At the PBEsol level, FeCo2Ga (Fm-3m) (+1.6% biaxial strain in the (001) plane) (remark: without LO-TO splitting) shows a highest phonon wavenumber at q = 0 (without LO–TO splitting) of 260 cm⁻¹.

At the PBEsol level, In2SiBi2 (C2/m) shows a density ρ of 8.178 g/cm³, an average nearest-neighbor distance ⟨dNN⟩ of 2.919 angstrom, an a of 8.517 angstrom, a cell parameter along the b axis of 4.935 angstrom, a c lattice constant of 13.38 angstrom and an interaxial angle β in the conventional cell of 102.6 deg.

At the PBEsol level, ordered Ga0.75Al0.25P0.5As0.5 (Fmm2) shows a lowest optical phonon frequency at Γ (imaginary shown as negative) of 88.49 cm⁻¹.

According to MACE-MPA-0 (machine-learned potential), scheelite-type CaMoO4 (biaxially strained by +2% in the (001) plane, cell otherwise fixed) has a strain energy of 5.506 meV per atom and an average in-plane normal stress (+ tensile, − compressive) of 2.992 GPa.

According to PBEsol, Pt2Ni2CuRu3 (Fmmm) (biaxially strained by +2% in the (001) plane, cell otherwise fixed) (remark: without LO-TO splitting) has a highest phonon wavenumber at q = 0 (without LO–TO splitting) of 242 cm⁻¹.

According to r2SCAN+D4, BaSrO4 (Cmmm) (-0.5% biaxial strain in the (100) plane) has a volume of 15 Å3/atom.

At the rVV10 level, ordered PtS0.75Se1.25 (P3m1) (biaxially strained by +3% in the (0001) plane, cell otherwise fixed) shows a DOS near EF (about ±0.4 eV) of 0.279 states/eV per atom, a strain energy of 24.49 meV per atom and an average in-plane normal stress (+ tensile, − compressive) of 5.886 GPa.

According to r2SCAN, SrHgSi (P63/mmc) (+0.8% uniaxial strain along [0001]) (remark: doubtful: the k-mesh, or the interpolation on it, may be too coarse) has an a of 4.484 angstrom, a shortest Hg–X distance (X in the first shell) of 2.589 angstrom, a distance from Hg to its farthest first-shell neighbor of 2.589 angstrom and a strain averaged over the two transverse directions of -0.110 %.

At the LDA level, ordered Ge0.125Si0.875C (R3m) shows a volume of 10 Å3/atom.

At the PET-MAD-S 1.6 (machine-learned potential) level, ordered Ga0.25Al0.75As (Amm2) shows a volume of 23 Å3/atom.

According to HSE06, Ba4MgIn (P4/mmm) (remark: doubtful) has a DOS near EF (about ±0.2 eV) of 0.655 states/eV per atom.

At the PBEsol level, L12 Mn3Ge (-1.2% strain applied along the [001] axis) shows a volume of 12 Å3/atom.

According to PBEsol, La4N2Te3 (C2/c) (remark: doubtful) has a static relative permittivity of 20.

According to r2SCAN+rVV10, SrPb3S4 (R-3m) (+0.5% strain applied along the [1-100] axis) has a theoretical minimum direct band gap of 1.160 eV.

According to PBEsol, Ti5Ru (Cmmm) (+1% uniaxial strain along [100]) (remark: without LO-TO splitting) has a highest phonon wavenumber at q = 0 (without LO–TO splitting) of 263 cm⁻¹.

At the r2SCAN level, Cs2KRuH6 (Fm-3m) shows a net magnetic moment μ of 0.1 μB per atom.

According to GW (G0W0@HSE06), Li3PSe4 (Pmn21) has a theoretical band gap of 3.8 eV.

According to PBEsol, TiTe2 (Fd-3m) has a lowest optical phonon frequency at Γ (imaginary shown as negative) of 74.47 cm⁻¹.

According to PBEsol, ZrNbMoRu (F-43m) has a bulk modulus of 213 GPa.

According to r2SCAN, BaAu2SiSe2Te2 (C2) (on the lattice of BaAg2SiSe2Te2) (remark: without LO-TO splitting) has a highest phonon wavenumber at q = 0 (without LO–TO splitting) of 391 cm⁻¹.

According to r2SCAN, V8NiPd (Cmmm) has a DOS near EF (about ±0.4 eV) of 1.239 states/eV per atom and a maximum zone-centre phonon frequency ω_max of the modelled cell of 312.6 cm⁻¹.

According to RPA@r2SCAN, LaNi2B2C (I4/mmm) has an E_f of -0.4 eV atom⁻¹.

According to PBEsol, Mg2CdHgSe4 (I-42m) has an elastic stiffness constant C33 of 57.45 GPa, an elastic stiffness constant C44 of 21.25 GPa, a Poisson's ratio from the Hill-averaged bulk and shear moduli of 0.364, a polycrystalline longitudinal sound velocity of 3.650 km s⁻¹, a vt (polycrystal) of 1.686 km s⁻¹ and a Debye temperature ΘD from the average sound velocity of 187.9 K.

According to PBEsol, ordered Sn0.5Ge0.5 (P-3m1) (remark: without LO-TO splitting) has a highest phonon wavenumber at q = 0 (without LO–TO splitting) of 229 cm⁻¹.

At the SevenNet-l3i5+D3(BJ) (machine-learned potential) level, Na2AgCl3 (Immm) shows an E_f of -1.5 eV atom⁻¹.

At the HSE03 level, Rh2Ni3 (Immm) (-1% isotropic strain within the (100) plane) shows a DOS near EF (about ±0.2 eV) of 0.415 states/eV per atom, a spin polarization near the Fermi level of -46.09 %, a largest atomic spin magnetic moment of 1.150 μ_B, a strain energy of -14.08 meV per atom and an average in-plane normal stress (+ tensile, − compressive) of -1.501 GPa.

At the r2SCAN+SOC level, HfWCS (P-6m2) shows a volume of 14 Å3/atom.

According to PBEsol, AlHfTaO6 (P42nm) (on the lattice of ScHfTaO6) has a theoretical band gap of 2.8 eV.

In experiments on VSi2 (P6422), the volume is 12.82 Å³/atom (diffraction). According to r2SCAN+rVV10, VSi2 (Fddd) has a volume of 12 Å3/atom.

According to HSE06, ZnZr3 (Pmm2) has a mean carrier speed at the Fermi energy of 2.381 10⁵ m/s.

At the PBEsol level, ordered Cd0.75Hg0.25S0.5Te0.5 (P3m1) shows a VRH shear modulus G of 14.07 GPa, an E_VRH of 38.45 GPa, an elastic stiffness constant C11 of 67.72 GPa, an elastic stiffness constant C12 of 40.19 GPa, an elastic stiffness constant C13 of 34.27 GPa and an elastic stiffness constant C33 of 80.52 GPa.

At the HSE06 level, ReFeNi (P3m1) (remark: not the ground state; doubtful) shows a lowest optical phonon frequency at Γ (imaginary shown as negative) of -123.5 cm⁻¹.